Computed values

* MnGa2Si3 (C2/m): r2SCAN volume 17.6 Å³ per atom
* FeO(OH) (iron(III) oxide-hydroxide) (R3m, #160): r2SCAN+U+rVV10 volume 9.3 Å³ per atom [measured: FeO(OH) (Cmc21): volume 9.31 Å³/atom (diffraction)]